Rb3NaMo2O8 (P-3m1): calculated and measured properties

Band gap. Calculations give 5.00 eV with r²SCAN and 6.11 eV with HSE. In the lab it is 4.84 eV (optical gap, UV-vis-NIR diffuse reflectance edge).